Calculated properties

Calculations on monoclinic sulphur hexafluoride with r2SCAN+rVV10 yield a magnetic moment of 0.00 μB per atom.

With PBEsol+DMFT at 600 K with a fixed double counting, we obtain for tetragonal ScMn₂Ga₅ intermetallic (No. 123) (double counting: fixed, bands: pbesol, kelvin: 600) a magnetic-ion contribution to the states at the poorer edge of the DMFT gap (0 if there is no gap or a wide band sets it) of 0.00 % and an average long-lived magnetic moment of the Mn atoms from DMFT of 2.95 μB.

With r²SCAN, we obtain for a tetragonal CaAg₂GeSe₄(0 0 1) slab (No. 111) (remark: may be polar) an E_surf of 0.73 J m-2.

Calculations on half-Heusler YNiSb with the RPA on a second structure type (on r2SCAN's orbitals) yield a relative energy ΔE of the ZrBeSi structure type (RPA) of 95 meV per atom.

Calculations on triclinic lead molybdenum fluoride PbMoF₆ (No. 2) with r²SCAN yield an E_form of -2.66 eV/atom.

Calculations on a tetragonal potassium gallium telluride KGaTe₂(1 1 0) slab (No. 122) with r2SCAN+rVV10 yield an E_surf of 0.32 J m-2.

With r²SCAN, we obtain for orthorhombic Ti₆MoCo₅ intermetallic (No. 71) a shear modulus of elasticity of 86 GPa and a Young's modulus of 219 GPa.

With DFT-LDA, we obtain for Ti3RhC2 (P63/mmc) a magnetic moment of 0.00 μB per atom.

Calculations on the (1 0 0) facet of orthorhombic Lu₆Ni₂Sn intermetallic (No. 71) (spin polarisation off) with GGA-PBEsol yield a work function of 3.07 eV.

Calculations on rhombohedral InGeTe₃ (No. 148) with r2SCAN+rVV10 yield a K_0 of 27 GPa.

Calculations on CaNi12B6 (R-3m) with r²SCAN yield a K_0 of 195 GPa.

Calculations on monoclinic TiTa₄ intermetallic (No. 12) with r²SCAN yield a mass per unit volume of 14.35 g/cm^3, an energy relative to competing phases of 45 meV per atom, a cohesive energy per atom of 7.26 eV/atom and a total DOS at the Fermi energy of 1.47 per eV per atom.

With r²SCAN, we obtain for BaCo2Al9 (P6/mmm) a volume of 17.7 Å³ per atom.

Calculations on marokite (CaMn₂O₄) with r2SCAN+U yield a mass per unit volume of 4.64 g/cm^3 and an energy relative to competing phases of -47 meV per atom. Measurements on it find a density of 4.63 g/cm³ (marokite, calculated from X-ray cell).

With an optimally tuned hybrid (PBE-based, with a spin-orbit correction), we obtain for CdAsP (I212121) a calculated E_g,dir − E_g,fund (OT hybrid functional) of 0.60 eV.

Calculations on tetragonal iron gold gallium telluride Fe₂AuGaTe₄ (No. 121) with r2SCAN+rVV10 yield a K_0 of 53 GPa.

Calculations on triclinic NaC₂H₃N₄·2H₂O (No. 2) with r2SCAN+rVV10 yield an E_form of -0.55 eV/atom.

Calculations on a cubic cobalt aluminum germanide Co₂AlGe(3 3 1) slab (No. 225) with r²SCAN yield an E_surf of 1.82 J m-2.

Calculations on the (1 1 0) facet of orthorhombic Sc₃Ag₄Al₄ intermetallic (No. 71) with r²SCAN yield a work function of 3.91 eV.

Calculations on the (101) surface of Ta2BC (Cmcm) with r²SCAN yield a work function of 3.98 eV.

Calculations on trigonal Fe₂Ga₃ intermetallic (No. 164) with r²SCAN (remark: the magnetic order is undecided) yield a magnetic moment of 0.00 μB per atom.

With HSE, we obtain for defect chalcopyrite manganese thiogallate a calculated energy gap of 3.52 eV. In the lab, it shows a band gap of 3.47 eV (single crystal, in the basal plane, spectroscopic ellipsometry).

Calculations on an arsenopyrite-type RuSbTe(1 1 1̄) slab (No. 14) with r²SCAN yield an E_surf of 1.15 J m-2.

Calculations on In4GeS3 (I4/mmm) with HSE yield a calculated energy gap of 0.00 eV.

With HSE, we obtain for hafnon (hafnium orthosilicate) a magnetic moment of 0.00 μB per atom.

With r²SCAN, we obtain for orthorhombic Hf₃AsN (No. 63) a shear modulus of elasticity of 104 GPa and a Young's modulus of 262 GPa.

With r²SCAN, we obtain for monoclinic manganese ruthenium arsenide MnRuAs₄ (No. 10) a calculated energy gap of 0.00 eV.

With r2SCAN+DMFT at 600 K with U = 5.3 eV, paramagnetic, we obtain for KIrO3 (Pm-3m) (u: 5.3, double counting: following, bands: r2scan, kelvin: 600) a DMFT gap in the paramagnetic phase of 0.0 eV, a DMFT mass renormalization of 1.35, a DMFT Sommerfeld coefficient per mole of formula units of 19.5 mJ/(mol K²), a maximum persistent local moment μ_loc (one Cartesian component, paramagnetic DMFT) of 0.43 μB and a maximum instantaneous local moment along a single axis (DMFT) of 1.517 μB.

Calculations on a monoclinic mercury bismuth antimonide HgBiSb(1 0 0) slab (No. 12) with r2SCAN+rVV10 yield a work function of 4.16 eV.

Calculations on CaCoIn5 (P4/mmm) with r²SCAN yield a shear modulus of elasticity of 35 GPa and a Young's modulus of 86 GPa.

Calculations on TaNb2W2 (Cmcm) with r²SCAN yield a volume of 17.0 Å³ per atom.

Calculations on tetragonal barium bismuth oxide Ba₃Bi₂O₆ (No. 139) with r2SCAN+rVV10 yield a K_0 of 82 GPa.